CsNbCl3 (P63/mmc) by PET-OMat-S (machine-learned potential) => atomic volume 29.5 A^3/atom
AgCS₃ (R3̄c) by MACE-MPA-0 (machine-learned potential) (remark: doubtful: it relaxed to a cell whose proportions differ from the given one's by over 8%) => atomic volume 19.3 A^3/atom
C5H10N2NiO8 (P-1), at 2 GPa by LDA => atomic volume 8.1 A^3/atom [observed: C5H10N2NiO8 (P-1) at ambient pressure: volume 9.37 Å³/atom (200 K, diffraction)]
C₆FI₂N₃O₆ (C2) by HSE06+D3 => atomic volume 17.1 A^3/atom
VRh (P4/mmm) by PBEsol => atomic volume 13.2 A^3/atom [observed: volume 13.58 Å³/atom (diffraction)]
Fe₂Si (diiron silicide) (P3̄m1), biaxially strained by +0.5% in the (0001) plane by PBEsol => atomic volume 10.5 A^3/atom
Kr (krypton) (Fm3̄m) by r²SCAN+D3(BJ) => atomic volume 46.3 A^3/atom
SbPS (P4/nmm) by HSE06+D3(BJ) => atomic volume 18.6 A^3/atom